Computed values

trigonal mercury monoxide (HgO) (P3$_{2}$21), Hg-site Co (Co$_\text{Hg}$), with 16.7% cobalt by rev-vdW-DF2+U → net spin moment of the cell 3 μB, largest spin moment on one atom 2.752 μB
cubic cerium disulfide (CeS$_{2}$) (Fm$\bar{3}$m) by r²SCAN → volume 23 Å³/atom; vs experimental value: CeS2 (Pnma): volume 22.42 Å³/atom (diffraction)
V2GaC (P63/mmc), Cr substituting for V, 1 in 16 by HSE06 → density of states within about 0.4 eV of the Fermi level 0.417 states/eV per atom
hexagonal BaMn$_{3}$As$_{3}$ (P6$_{3}$/m) by optB88-vdW → calculated band gap 0.0 eV
B20 RuGe, Ru-site Be (Be$_\text{Ru}$), with 6.25% beryllium by r²SCAN → lattice constant a 4.844 Å, mean distance from the doped site to its 13 nearest neighbours 2.756 Å, change in volume per atom -0.606 %
tetragonal Sc$_{4}$HfNi$_{5}$ (P4/mmm) by PBEsol → bulk modulus 124 GPa
tetragonal CrAu$_{8}$ (I4/mmm) by PBEsol → formation energy 0.0 eV/atom
tetragonal Y$_{5}$Cu$_{4}$Ga (P4/mmm) by r²SCAN+D3(BJ) → calculated band gap 0.0 eV